Relaxed structures from a DFT study of interstitial N in PbZrO3 (Pbam)

They can include metastable forms and reference structures, such as a clean host or a free molecule. Learned potentials proposed many of the starting structures, and made any amorphous part.

A periodic cell (NO48Pb16Zr16, charge -3), relaxed in r2SCAN with forces of up to 0.13 eV/Å left:
81
Lattice="-5.9157 0 8.2202 5.9157 0 8.2202 0 11.8259 0" pbc="T T T"
O -0.067 8.858 1.8
O 0.241 2.679 2.072
Zr 1.415 4.432 2.118
Zr -1.43 7.351 2.116
Zr 1.48 10.312 2.144
O -0.095 5.79 2.273
O -0.19 11.645 2.339
O -1.745 1.691 4.096
Pb -1.828 4.406 4.078
O 1.347 9.999 4.147
Pb 1.353 1.656 4.212
O 1.751 4.06 4.173
O -1.607 7.713 4.16
Pb 1.777 7.33 4.343
Pb -1.206 10.349 4.326
O 3.026 5.846 5.772
O -2.927 5.857 5.84
O -0.012 11.79 5.813
O 0.128 2.768 5.905
O 0.121 5.992 6.127
Zr 4.412 1.423 6.234
Zr -1.498 1.472 6.171
Zr -1.417 7.369 6.215
Zr -4.384 10.378 6.19
Zr 1.499 10.372 6.236
O -2.847 11.67 6.152
O 3.014 11.696 6.173
O 2.681 8.624 6.305
O -0.261 9.032 6.305
Zr 1.426 4.39 6.431
O -3.234 8.661 6.393
O -2.846 3.019 6.47
O 3.075 3.038 6.577
O -1.228 1.203 8.236
O 0.484 3.74 8.219
Pb 4.338 4.323 8.241
O -4.421 4.646 8.244
O -1.771 7.117 8.245
O 4.251 7.197 8.246
O -4.782 10.63 8.227
O 4.78 1.191 8.252
Pb -1.777 4.387 8.275
O 2.286 5.238 8.251
Pb -4.16 7.477 8.297
Pb 1.738 7.51 8.29
Pb 4.718 10.262 8.312
O 1.167 10.493 8.261
Pb -4.489 1.406 8.519
Pb 1.172 1.538 8.468
Pb -1.265 10.374 8.469
O 3.202 3.118 9.92
O -2.824 3.036 9.988
O -3.057 8.81 10.011
Zr 1.416 4.399 10.085
O -0.085 8.826 10.081
O 2.857 8.787 10.118
O -3.187 0.09 10.167
O 2.751 0.098 10.335
Zr 4.374 1.388 10.307
Zr -1.422 7.34 10.326
Zr 1.494 10.307 10.345
Zr -1.481 1.472 10.393
O -0.028 5.826 10.379
N 0.294 2.55 10.487
O -0.294 11.527 10.51
O -3.002 5.885 10.572
O 2.933 5.934 10.738
Pb 1.39 1.684 12.303
O 1.763 4.074 12.313
O -1.642 7.699 12.348
O -1.876 1.671 12.401
Pb -1.809 4.369 12.414
Pb 1.786 7.279 12.414
O 1.288 10.008 12.369
Pb -1.206 10.328 12.523
O -0.049 11.793 14.053
O 0.081 5.967 14.179
O 0.033 2.895 14.295
Zr 1.418 4.386 14.408
Zr -1.405 7.338 14.426
O -0.263 9.038 14.576

A periodic cell (NO48Pb16Zr16, charge -1), relaxed in r2SCAN with forces of up to 0.25 eV/Å left:
81
Lattice="-5.9157 0 8.2202 5.9157 0 8.2202 0 11.8259 0" pbc="T T T"
O -0.171 8.985 1.713
O 0.19 2.815 1.928
Zr 1.419 4.483 2.066
Zr -1.44 7.391 2.056
Zr 1.464 10.407 2.067
O 0.016 5.947 2.182
O -0.065 11.824 2.583
Pb 1.127 1.522 4.101
O -1.376 1.87 4.135
O 1.636 4.1 4.127
Pb -1.813 4.522 4.096
Pb 1.787 7.509 4.052
O -1.555 7.682 4.089
O 1.268 9.986 4.128
Pb -1.21 10.427 4.224
O -0.026 0.007 5.831
O -2.903 5.848 5.819
O 3.022 5.84 5.865
O -2.97 0.005 5.984
O 2.963 11.82 6.006
O -0.005 5.943 6.1
O -3.238 8.631 6.121
Zr -1.56 1.505 6.171
Zr 4.372 1.488 6.17
Zr 1.406 4.486 6.16
Zr -1.454 7.413 6.164
Zr 1.535 10.377 6.167
O 2.729 8.702 6.34
O 0.157 2.849 6.427
O -2.811 3.084 6.444
O -0.223 9.041 6.383
O 3.079 3.046 6.46
O -1.213 1.151 8.229
O 4.753 1.179 8.229
Pb -4.634 1.645 8.222
Pb 1.203 1.594 8.221
Pb -1.789 4.443 8.215
Pb 4.109 4.411 8.222
O -4.178 4.756 8.227
O 1.762 4.791 8.227
O 4.074 7.066 8.229
O -1.837 7.218 8.228
Pb 1.711 7.446 8.228
Pb -4.249 7.553 8.219
O -3.908 10.075 8.224
Pb 4.618 10.309 8.229
Pb -1.185 10.353 8.226
O 1.228 10.646 8.227
N -5.003 11.078 8.229
O 0.169 2.836 10.036
O -2.796 3.096 10.012
O 3.096 3.058 10.007
O 2.735 8.709 10.117
O -0.216 9.036 10.072
Zr -1.56 1.502 10.283
Zr 4.372 1.483 10.283
Zr 1.404 4.484 10.29
Zr -1.452 7.415 10.289
O -3.228 8.639 10.341
Zr 1.533 10.375 10.287
O 2.95 0.006 10.45
O -0.021 5.927 10.358
O -2.98 0.014 10.475
O -0.028 0.003 10.631
O -2.918 5.861 10.642
O 3.003 5.854 10.595
Pb -1.213 10.434 12.24
Pb 1.124 1.522 12.334
O -1.381 1.873 12.321
O 1.632 4.103 12.327
Pb -1.811 4.524 12.337
O 1.271 9.985 12.325
Pb 1.786 7.511 12.403
O -1.552 7.681 12.367
O -0.059 0.006 13.873
O 0.036 5.967 14.281
Zr 1.419 4.485 14.383
Zr -1.437 7.391 14.399
Zr 1.461 10.412 14.383
O 0.173 2.832 14.533
O -0.178 8.996 14.745

A periodic cell (NO48Pb16Zr16, charge +1), relaxed in r2SCAN with forces of up to 0.54 eV/Å left:
81
Lattice="-5.9157 0 8.2202 5.9157 0 8.2202 0 11.8259 0" pbc="T T T"
O 0.22 2.811 1.766
O -0.198 8.976 1.771
Zr 1.423 4.478 2.028
Zr 1.374 10.27 2.036
Zr -1.466 7.381 2.05
O -0.058 5.88 2.168
O 0.021 0.025 2.385
Pb -1.794 4.445 4.043
O -1.348 1.837 4.094
O 1.634 4.129 4.078
Pb 1.794 7.394 4.124
O -1.624 7.784 4.104
O 1.208 9.91 4.113
Pb 1.08 1.602 4.185
Pb -1.196 10.365 4.203
O 0.026 0.036 5.757
O -2.924 5.892 5.775
O 2.984 5.905 5.775
O 0.057 5.995 6.026
O 3.005 11.805 5.957
Zr 1.445 4.489 6.147
Zr 1.531 10.383 6.12
O -2.905 11.787 6.12
Zr -1.53 1.494 6.184
Zr -1.435 7.381 6.155
Zr -4.383 10.371 6.18
O 0.229 2.834 6.264
O -3.22 8.683 6.335
O 2.713 8.711 6.344
O -2.785 3.078 6.418
O 3.147 3.084 6.375
O -0.28 9.095 6.42
Pb 1.307 1.549 8.128
O 4.729 1.116 8.189
O -1.016 1.253 8.167
Pb -4.768 1.528 8.223
Pb -1.748 4.431 8.206
Pb 4.196 4.379 8.204
O -4.108 4.807 8.203
O 1.79 4.765 8.205
O -1.809 7.069 8.198
O 4.125 7.072 8.2
Pb -4.175 7.434 8.232
Pb 1.726 7.472 8.214
Pb -1.154 10.346 8.234
Pb 4.617 10.291 8.151
O -4.883 10.59 8.158
O 1.19 10.729 8.184
N -2.987 0.047 9.687
O -0.156 8.991 9.948
O 0.279 2.804 10.026
O -3.128 8.799 10.042
O 2.777 8.766 10.005
O -2.719 3.12 10.058
O 3.206 3.145 10.052
Zr -1.372 1.58 10.246
Zr 4.379 1.454 10.261
Zr 1.444 4.498 10.264
Zr -1.434 7.405 10.258
Zr 1.53 10.372 10.268
O 2.907 0.059 10.384
O -0.05 5.88 10.375
O -2.983 5.95 10.576
O -0.06 11.793 10.616
O 2.936 5.94 10.655
O -2.974 0.056 11
Pb -1.781 4.489 12.249
Pb 1.205 1.475 12.311
O -1.189 1.954 12.328
O 1.622 4.055 12.322
O -1.625 7.725 12.304
O 1.342 10.003 12.312
Pb 1.788 7.423 12.409
Pb -1.106 10.289 12.443
O 0.027 0.019 13.973
O 0.046 5.946 14.24
Zr -1.509 1.494 14.327
Zr 1.451 4.45 14.367
Zr -1.431 7.351 14.373
O -0.276 9.058 14.487
O 0.217 2.817 14.707

A periodic cell (NO48Pb16Zr16, charge +1, atomic moments summing to 1.5 μB), relaxed in r2SCAN with forces of up to 0.46 eV/Å left:
81
Lattice="-5.9157 0 8.2202 5.9157 0 8.2202 0 11.8259 0" pbc="T T T"
O -0.23 8.946 1.705
O 0.221 2.806 1.816
Zr 1.421 4.467 2.031
Zr 1.281 10.182 2.033
O -0.046 5.889 2.16
O 0.011 0.01 2.402
Pb 1.068 1.596 4.14
O -1.373 1.833 4.102
O 1.632 4.139 4.085
Pb -1.8 4.415 4.066
Pb 1.798 7.348 4.128
O -1.632 7.786 4.09
O 1.241 9.926 4.094
Pb -1.235 10.399 4.241
O 0.022 0.036 5.784
O -2.929 5.902 5.783
O 2.985 5.904 5.773
O 0.045 5.971 6.018
O -2.91 11.795 6.043
O 3.003 11.802 6.006
Zr -1.417 7.385 6.135
Zr 1.532 10.37 6.114
Zr -1.535 1.499 6.183
Zr 1.44 4.477 6.151
Zr -4.382 10.37 6.186
O 0.186 2.85 6.329
O -3.195 8.699 6.342
O -2.795 3.086 6.388
O 3.104 3.06 6.397
O 2.748 8.726 6.366
O -0.234 9.062 6.352
Pb 1.327 1.501 8.068
Pb 4.595 10.349 8.096
O 4.715 1.148 8.187
O -1.089 1.183 8.196
Pb -4.747 1.555 8.189
Pb 4.199 4.373 8.189
Pb -1.761 4.464 8.174
O -4.123 4.787 8.196
O 1.805 4.805 8.201
O 4.105 7.036 8.199
O -1.789 7.074 8.193
Pb -4.163 7.398 8.199
Pb 1.724 7.481 8.203
Pb -1.17 10.31 8.217
O -4.821 10.669 8.193
O 1.201 10.694 8.184
N -2.978 0.03 9.843
O 0.307 2.833 9.96
O 3.213 3.153 10.039
O -3.152 8.783 10.031
O 2.774 8.762 9.987
O -0.172 9.006 10.019
O -2.706 3.126 10.051
Zr -1.276 1.665 10.244
Zr 4.385 1.461 10.252
Zr 1.466 4.519 10.256
Zr -1.435 7.408 10.257
Zr 4.428 7.351 10.267
Zr 1.535 10.371 10.261
O 2.913 0.057 10.381
O -0.052 5.879 10.376
O -2.982 5.947 10.593
O -0.039 11.815 10.628
O 2.928 5.947 10.661
O -2.956 0.043 11.127
O -1.216 1.936 12.31
O 1.631 4.06 12.306
Pb -1.79 4.521 12.257
O -1.629 7.714 12.312
O 1.373 10.017 12.323
Pb 1.246 1.431 12.362
Pb 1.79 7.433 12.409
Pb -1.083 10.279 12.396
O 0.034 0.03 13.995
O 0.057 5.975 14.229
Zr -1.512 1.502 14.324
Zr 1.426 4.452 14.348
Zr -1.428 7.364 14.382
O -0.236 9.048 14.545
O 0.162 2.863 14.629

A periodic cell (NO48Pb16Zr16, charge +3), relaxed in r2SCAN with forces of up to 0.42 eV/Å left:
81
Lattice="-5.9157 0 8.2202 5.9157 0 8.2202 0 11.8259 0" pbc="T T T"
O -0.216 9.026 1.801
O 0.474 2.782 1.893
Zr 1.495 4.808 2.139
O -0.034 5.99 2.222
O -0.048 11.756 2.417
O -1.292 1.816 4.097
O 1.576 4.107 4.082
Pb -1.837 4.381 4.054
O -1.641 7.715 4.114
O 1.359 10.013 4.127
Pb -1.153 10.358 4.069
Pb 1.84 7.613 4.155
Pb 1.219 1.398 4.446
O 2.938 5.931 5.829
O -0.064 11.757 5.819
O -2.947 5.885 5.962
O -3.032 0.048 6.073
O 2.814 0.119 6.073
Zr -1.539 1.477 6.149
Zr 1.435 4.467 6.109
Zr -1.426 7.402 6.123
Zr 4.34 1.461 6.163
O -0.104 5.797 6.218
Zr 1.525 10.325 6.227
O 0.273 2.722 6.347
O 3.194 3.159 6.327
O -2.782 3.079 6.354
O 2.818 8.753 6.36
O -0.102 8.932 6.403
O -3.055 8.784 6.46
Pb -4.622 1.217 7.644
Pb -1.68 4.618 7.969
O -1.19 1.165 8.221
O 4.741 1.312 8.237
Pb 1.221 1.532 8.239
Pb 4.144 4.361 8.243
O 1.797 4.691 8.22
O 4.128 7.047 8.215
O -1.755 7.074 8.242
Pb 1.728 7.338 8.178
Pb -4.174 7.54 8.187
Pb -1.281 10.312 8.159
Pb 4.761 10.286 8.211
O -4.69 10.656 8.21
O 1.157 10.705 8.236
O -4.162 4.703 8.29
N -4.366 2.04 10.018
O -3.285 2.741 10.092
O 0.094 2.876 10.108
O 3.209 3.099 10.144
O -3.231 8.652 10.111
O 2.683 8.665 10.061
O -0.305 9.142 10.12
Zr -1.402 1.325 10.298
Zr 4.352 1.349 10.282
Zr 1.416 4.45 10.271
Zr -1.398 7.403 10.263
Zr 4.441 7.431 10.265
Zr 1.526 10.328 10.254
Zr -4.38 10.397 10.272
O 0.144 6.058 10.404
O -2.751 11.607 10.4
O 2.97 11.774 10.423
O 0.085 0.056 10.646
O -2.774 5.834 10.64
O 2.975 5.893 10.622
Pb 1.755 7.28 12.213
Pb -1.23 10.273 12.192
Pb 1.173 1.614 12.341
O -1.407 1.79 12.314
O 1.634 4.157 12.339
O -1.638 7.791 12.338
O 1.295 9.96 12.31
Pb -1.652 4.458 12.582
O 0.037 0.045 14.19
O -0.08 5.833 14.185
Zr 1.527 10.262 14.288
O 0.181 2.82 14.425
Zr 1.43 4.466 14.445
Zr -1.418 7.38 14.407
O -0.104 8.939 14.692

A periodic cell (NO48Pb16Zr16, charge +5), relaxed in r2SCAN with forces of up to 0.40 eV/Å left:
81
Lattice="-5.9157 0 8.2202 5.9157 0 8.2202 0 11.8259 0" pbc="T T T"
O 0.356 2.639 1.799
O -0.139 9.012 1.796
Zr 1.387 4.545 1.983
Zr -1.395 7.391 2.028
O -0.072 5.844 2.328
O -0.069 11.797 2.462
Pb 1.452 1.46 3.878
O 1.722 3.962 4.032
Pb -1.146 10.279 4.018
O -1.6 1.955 4.124
Pb -1.68 4.661 4.108
O -1.642 7.669 4.098
O 1.307 9.998 4.105
Pb 1.785 7.484 4.23
O -2.923 5.814 5.9
O 2.993 5.833 5.853
O -0.087 11.732 5.936
O -3.121 0.223 5.96
Zr -1.35 1.398 6.014
Zr 1.473 4.401 6.046
O -0.014 5.863 6.048
O 2.966 11.807 6.008
Zr 4.354 1.439 6.086
Zr -1.441 7.399 6.136
Zr -4.362 10.389 6.132
Zr 1.556 10.349 6.184
O 2.768 8.672 6.286
O -3.088 8.814 6.415
O -0.114 8.917 6.416
O 0.087 2.848 6.465
O 3.037 2.971 6.559
O -2.776 3.018 7.071
O 4.689 1.097 8.218
Pb -4.979 1.35 8.216
O -1.86 1.375 8.22
Pb 1.536 1.752 8.219
N -2.855 2.313 8.219
Pb 4.099 4.461 8.218
Pb -1.025 4.736 8.215
O 1.603 4.693 8.217
O -4.533 4.899 8.218
O -1.718 7.129 8.218
O 4.168 7.1 8.218
Pb -4.14 7.46 8.22
Pb 1.71 7.451 8.221
Pb -1.132 10.124 8.22
Pb 4.644 10.274 8.221
O 1.3 10.537 8.218
O -4.772 10.919 8.218
O -2.777 3.017 9.368
O 3.039 2.973 9.877
O 0.089 2.848 9.97
O -3.081 8.822 10.017
O -0.111 8.915 10.019
O 2.773 8.677 10.151
Zr 4.357 1.44 10.35
Zr -1.441 7.4 10.3
Zr -4.361 10.389 10.304
Zr 1.557 10.35 10.252
Zr -1.348 1.398 10.425
Zr 1.472 4.402 10.389
O -0.016 5.862 10.387
O 2.964 11.811 10.424
O -3.121 0.224 10.48
O -2.927 5.82 10.536
O -0.088 11.73 10.5
O 2.99 5.835 10.581
Pb 1.785 7.487 12.21
O -1.598 1.957 12.314
Pb -1.679 4.662 12.326
O -1.642 7.673 12.337
O 1.308 9.999 12.331
O 1.721 3.962 12.403
Pb -1.148 10.277 12.421
Pb 1.453 1.457 12.558
O -0.068 11.798 13.976
O -0.069 5.849 14.106
Zr -1.396 7.393 14.408
Zr 1.387 4.547 14.453
O 0.357 2.639 14.634
O -0.143 9.016 14.637

A periodic cell (NO48Pb16Zr16, charge -2, atomic moments summing to 0.8 μB), relaxed in r2SCAN with forces of up to 0.20 eV/Å left:
81
Lattice="-5.9157 0 8.2202 5.9157 0 8.2202 0 11.8259 0" pbc="T T T"
O -0.134 8.909 1.729
O 0.202 2.786 1.81
O -0.117 5.82 2.014
Zr 1.444 4.435 2.097
Zr -1.451 7.353 2.086
O -0.053 11.792 2.328
Pb 1.146 1.523 4.137
O -1.216 1.847 4.135
O 1.177 4.156 4.144
Pb -1.602 4.252 4.147
O -1.645 7.721 4.106
O 1.314 9.982 4.109
Pb 1.801 7.366 4.16
Pb -1.188 10.359 4.277
O 0.031 0.018 5.732
O 2.886 5.949 5.804
O -3.022 5.969 5.818
O -2.736 3.21 5.932
O -2.881 11.743 6
O 2.961 11.814 5.954
O 3.106 3.098 6.126
O -0.013 5.931 6.131
Zr 4.371 1.47 6.153
Zr 1.446 4.464 6.174
Zr -1.446 7.343 6.182
Zr -4.388 10.351 6.167
Zr 1.543 10.368 6.171
Zr -1.533 1.463 6.321
O -3.199 8.704 6.346
O -0.258 9.063 6.293
O 2.756 8.729 6.409
O 0.149 2.831 6.55
O -0.73 0.679 8.23
O 4.429 1.339 8.223
Pb -4.729 1.472 8.227
Pb 1.365 1.552 8.224
N -2.411 2.013 8.233
Pb -1.702 4.24 8.236
O -4.108 4.554 8.225
O 1.851 4.667 8.224
O 4.084 7.016 8.217
O -1.77 7.224 8.229
Pb -1.233 10.178 8.249
O 1.232 10.544 8.224
O -4.672 10.612 8.226
Pb 4.248 4.364 8.322
Pb -4.178 7.46 8.28
Pb 1.774 7.467 8.264
Pb 4.723 10.218 8.271
O 0.194 2.791 9.912
O 2.864 8.828 9.974
Zr -1.538 1.462 10.146
O -3.127 8.777 10.072
O -0.168 8.978 10.124
Zr 4.376 1.448 10.304
O 3.195 3.189 10.262
Zr 1.424 4.479 10.285
O -0.125 5.83 10.332
Zr -1.454 7.356 10.297
Zr -4.385 10.359 10.309
Zr 1.535 10.356 10.299
O 2.873 0.074 10.472
O -2.705 3.261 10.524
O -2.945 11.813 10.472
O -3.112 6.035 10.603
O 2.799 6.038 10.577
O -0.018 11.8 10.726
Pb 1.137 1.489 12.304
O -1.208 1.853 12.307
O 1.241 4.161 12.299
Pb -1.582 4.261 12.324
O 1.331 9.975 12.347
Pb -1.184 10.38 12.29
Pb 1.776 7.347 12.432
O -1.662 7.728 12.35
O -0.006 -0.001 14.061
Zr 1.45 4.42 14.366
O 0.019 5.941 14.351
Zr -1.434 7.344 14.392
O 0.161 2.828 14.626
O -0.21 8.982 14.683

A periodic cell (NO48Pb16Zr16, atomic moments summing to 0.8 μB), relaxed in r2SCAN with forces of up to 0.22 eV/Å left:
81
Lattice="-5.9157 0 8.2202 5.9157 0 8.2202 0 11.8259 0" pbc="T T T"
O 0.188 2.837 1.79
O -0.205 9.01 1.785
Zr 1.418 4.461 2.029
Zr -1.443 7.383 2.043
Zr 1.438 10.321 2.048
O -0.012 5.925 2.164
O 0.027 0.038 2.403
O -1.37 1.838 4.095
O 1.64 4.145 4.082
Pb -1.8 4.438 4.113
Pb 1.795 7.373 4.085
O -1.633 7.782 4.094
O 1.222 9.911 4.111
Pb -1.171 10.357 4.139
Pb 1.101 1.56 4.173
O -0.003 0.012 5.763
O -2.952 5.924 5.754
O 2.957 5.932 5.796
O 2.963 0.011 5.949
O -0.001 5.935 6.013
O -2.95 0.007 6.112
Zr 4.389 1.485 6.122
Zr 1.433 4.482 6.144
Zr 1.534 10.37 6.125
Zr -1.534 1.486 6.172
Zr -1.425 7.394 6.152
Zr -4.381 10.368 6.172
O 0.222 2.833 6.3
O -2.755 3.121 6.376
O 3.15 3.107 6.366
O -3.167 8.723 6.378
O 2.763 8.744 6.374
O -0.204 9.025 6.389
O 4.715 1.145 8.19
O -1.048 1.242 8.172
Pb -4.747 1.516 8.199
Pb 1.276 1.556 8.155
Pb -1.742 4.408 8.215
Pb 4.182 4.368 8.192
O -4.113 4.788 8.199
O 1.786 4.776 8.203
O -1.793 7.055 8.198
O 4.136 7.07 8.202
Pb -4.165 7.444 8.23
Pb 1.747 7.475 8.195
Pb -1.175 10.332 8.211
Pb 4.642 10.288 8.162
O -4.868 10.625 8.168
O 1.198 10.716 8.188
N -2.969 0.028 9.706
O 0.231 2.822 10.016
O 3.169 3.123 10.02
O -3.14 8.776 10.035
O 2.776 8.755 10
O -0.169 9.003 10.004
O -2.739 3.118 10.068
Zr -1.435 1.531 10.266
Zr 4.382 1.473 10.26
Zr 1.442 4.471 10.259
Zr -1.419 7.395 10.254
Zr 1.535 10.373 10.26
O 2.943 0.028 10.382
O -0.021 5.896 10.385
O -2.976 5.948 10.575
O 2.946 5.938 10.646
O -0.035 11.812 10.622
O -2.958 0.023 11.088
Pb 1.18 1.485 12.333
O -1.214 1.952 12.331
O 1.636 4.071 12.313
Pb -1.794 4.456 12.269
O -1.639 7.716 12.304
O 1.369 10.017 12.315
Pb 1.801 7.399 12.361
Pb -1.106 10.289 12.4
O 0.011 0.025 13.982
O 0.026 5.936 14.23
Zr 1.431 4.451 14.37
Zr -1.424 7.362 14.365
O -0.232 9.033 14.519
O 0.188 2.847 14.623

A periodic cell (NO48Pb16Zr16, charge +2, atomic moments summing to 0.8 μB), relaxed in r2SCAN with forces of up to 0.30 eV/Å left:
81
Lattice="-5.9157 0 8.2202 5.9157 0 8.2202 0 11.8259 0" pbc="T T T"
O -0.188 8.996 1.779
O 0.42 2.797 1.902
Zr -1.455 7.418 2.043
Zr 1.484 4.722 2.111
O -0.031 5.949 2.208
O -0.065 11.726 2.432
O -1.289 1.808 4.106
O 1.6 4.117 4.111
Pb -1.83 4.391 4.054
Pb 1.829 7.586 4.136
O -1.626 7.715 4.109
O 1.364 9.996 4.128
Pb -1.164 10.381 4.098
Pb 1.233 1.455 4.413
O 2.945 5.925 5.846
O -0.061 11.75 5.829
O -2.933 5.88 5.924
O -2.993 0.015 6.034
O 2.853 0.083 6.083
Zr -1.536 1.47 6.146
Zr 1.423 4.472 6.132
Zr -1.433 7.406 6.128
Zr 4.356 1.452 6.169
O -0.093 5.82 6.21
Zr 1.526 10.335 6.215
O -2.788 3.077 6.347
O 3.172 3.135 6.342
O 0.241 2.752 6.379
O 2.805 8.744 6.373
O -3.071 8.774 6.447
O -0.109 8.935 6.41
Pb -4.598 1.293 7.709
Pb -1.713 4.598 7.973
O -1.185 1.14 8.22
O 4.753 1.278 8.233
Pb 1.211 1.532 8.241
Pb 4.152 4.361 8.232
O 1.801 4.707 8.231
O -1.765 7.074 8.24
O 4.13 7.05 8.216
Pb 1.733 7.364 8.18
Pb -4.193 7.533 8.19
Pb -1.267 10.315 8.167
Pb 4.768 10.29 8.218
O -4.683 10.665 8.214
O 1.161 10.697 8.238
O -4.157 4.758 8.25
N -4.369 1.983 10.117
O -3.233 2.755 10.085
O 0.085 2.878 10.091
O 3.212 3.102 10.128
O -3.233 8.643 10.116
O 2.701 8.678 10.07
O -0.289 9.119 10.122
Zr -1.443 1.367 10.289
Zr 4.382 1.377 10.281
Zr 1.412 4.452 10.273
Zr -1.41 7.392 10.265
Zr 1.533 10.348 10.26
Zr -4.381 10.394 10.276
O 0.132 6.048 10.412
O -2.737 11.59 10.414
O 2.973 11.798 10.415
O 0.069 0.058 10.645
O -2.795 5.811 10.626
O 2.973 5.898 10.626
Pb 1.764 7.319 12.204
Pb -1.228 10.306 12.177
Pb 1.152 1.578 12.348
O -1.396 1.781 12.318
O 1.643 4.143 12.326
O -1.659 7.774 12.337
O 1.313 9.97 12.311
Pb -1.706 4.447 12.567
O 0.036 0.04 14.145
O -0.063 5.867 14.175
Zr 1.527 10.29 14.299
O 0.152 2.855 14.425
Zr 1.418 4.478 14.412
Zr -1.42 7.39 14.4
O -0.114 8.95 14.692

A periodic cell (NO48Pb16Zr16, charge +4, atomic moments summing to 0.8 μB), relaxed in r2SCAN with forces of up to 0.58 eV/Å left:
81
Lattice="-5.9157 0 8.2202 5.9157 0 8.2202 0 11.8259 0" pbc="T T T"
O 0.471 2.764 1.779
O -0.224 9.059 1.792
Zr -1.459 7.435 2.048
Zr 1.493 4.78 2.146
O -0.013 5.994 2.24
O -0.013 11.807 2.471
O -1.333 1.815 4.113
O 1.591 4.074 4.081
Pb -1.825 4.4 4.055
O -1.628 7.725 4.117
O 1.337 10.01 4.133
Pb -1.154 10.356 4.076
Pb 1.837 7.593 4.161
Pb 1.177 1.406 4.373
O 2.933 5.937 5.828
O -0.104 11.751 5.832
O -2.936 5.882 5.965
O 2.788 0.129 6.077
Zr 4.293 1.451 6.123
Zr 1.438 4.459 6.113
Zr -1.419 7.399 6.126
O -3.135 0.132 6.208
Zr -1.53 1.506 6.182
Zr -4.451 4.487 6.241
O -0.091 5.801 6.215
Zr 1.509 10.323 6.223
O 3.225 3.17 6.346
O 0.26 2.73 6.357
O -2.8 3.07 6.439
O 2.834 8.768 6.366
O -0.097 8.927 6.422
O -3.034 8.814 6.484
Pb -4.739 1.125 7.556
Pb -1.66 4.617 7.994
O -1.163 1.161 8.241
O 4.811 1.23 8.223
Pb 1.232 1.517 8.225
Pb 4.164 4.396 8.241
O 1.803 4.699 8.224
O 4.126 7.043 8.225
O -1.75 7.072 8.25
Pb 1.719 7.334 8.169
Pb -4.165 7.506 8.204
Pb -1.28 10.309 8.154
Pb 4.694 10.277 8.205
O 1.163 10.706 8.238
O -4.728 10.799 8.227
O -4.149 4.776 8.298
N -4.379 2.048 9.734
O -3.285 2.7 9.937
O 0.124 2.858 10.135
O 3.218 3.093 10.136
O 2.676 8.65 10.086
O -3.225 8.672 10.117
O -0.296 9.138 10.136
Zr 1.527 10.33 10.246
Zr -1.402 1.328 10.295
Zr 4.36 1.359 10.284
Zr 1.43 4.448 10.271
Zr -1.394 7.402 10.27
Zr -4.387 10.402 10.298
O 0.15 6.053 10.412
O -2.777 11.638 10.446
O 2.985 11.775 10.393
O 2.993 5.884 10.641
O 0.074 0.044 10.657
O -2.783 5.832 10.654
Pb 1.754 7.301 12.165
Pb -1.249 10.28 12.166
Pb 1.205 1.627 12.287
O -1.38 1.823 12.326
O -1.62 7.777 12.349
O 1.329 9.975 12.314
O 1.638 4.134 12.358
Pb -1.654 4.492 12.555
O -0.009 0.004 14.173
O -0.107 5.784 14.222
Zr 1.502 10.219 14.276
Zr -1.417 7.372 14.41
O 0.276 2.726 14.528
O -0.074 8.922 14.74

A periodic cell (NO48Pb16Zr16, charge +5), relaxed in r2SCAN with forces of up to 0.31 eV/Å left:
81
Lattice="-5.9157 0 8.2202 5.9157 0 8.2202 0 11.8259 0" pbc="T T T"
O 0.034 2.97 1.59
O -0.155 9.019 1.741
O 0.282 0.244 1.871
Zr -1.419 7.402 2.084
Zr 1.389 4.541 2.159
O -0.008 5.942 2.376
O -1.292 1.716 4.087
O 1.665 4.027 4.115
Pb -1.715 4.621 4.085
O -1.715 7.764 4.123
O 1.368 10.116 4.087
Pb 1.314 1.562 4.397
Pb 1.688 7.436 4.41
Pb -1.302 10.294 4.375
O 2.96 5.874 5.838
O -2.895 5.814 5.86
O 0.035 5.967 5.932
O 0.028 11.819 5.86
O -2.841 11.657 6.015
O 2.963 0.044 6.124
Zr -1.515 1.403 6.202
Zr 1.413 4.452 6.21
Zr -1.462 7.404 6.19
O -0.225 9.045 6.209
Zr 1.533 10.398 6.208
O 0.203 2.761 6.293
O 2.715 8.684 6.296
O 3.139 3.025 6.462
O -3.169 8.757 6.532
O -3.019 2.81 6.561
O -1.181 1.075 8.223
Pb 1.234 1.551 8.247
Pb -4.392 2.329 8.21
Pb 4.201 4.413 8.179
O -4.204 4.643 8.221
O 1.679 4.791 8.221
O -1.708 7.028 8.218
O 4.13 7.209 8.229
Pb -4.218 7.426 8.163
Pb 4.383 9.951 8.211
O 1.187 10.585 8.235
O -5.01 11.028 8.247
O 5.038 0.688 8.27
Pb 1.693 7.367 8.267
Pb -1.289 10.322 8.251
Pb -1.717 4.591 8.403
N -5.511 0.393 8.731
O -3.048 2.777 9.868
O 3.056 3.018 9.924
O -3.166 8.658 9.931
O 0.072 2.867 10.045
O 2.717 8.673 10.11
O -0.239 9.066 10.186
Zr -1.522 1.4 10.268
Zr 1.402 4.434 10.283
Zr -1.427 7.392 10.302
Zr 1.557 10.387 10.262
O -2.751 11.553 10.349
O 3 0.023 10.361
Zr 4.336 1.576 10.363
O 0.087 5.998 10.378
Zr -4.326 10.208 10.368
O -2.785 5.659 10.457
O 3.01 5.857 10.644
O 0.071 0.033 10.691
Pb 1.747 7.466 12.158
Pb -1.239 10.354 12.16
Pb 1.28 1.415 12.259
O -1.446 1.838 12.328
O 1.604 4.041 12.334
O -1.678 7.673 12.326
O 1.457 9.971 12.337
Pb -1.757 4.486 12.424
O 0.079 0.062 13.884
O -0.06 5.871 14.218
Zr -1.457 1.438 14.302
Zr 1.427 4.545 14.283
Zr 1.461 10.365 14.293
Zr -1.423 7.385 14.361
O -0.144 8.982 14.733
O 0.111 2.856 14.841
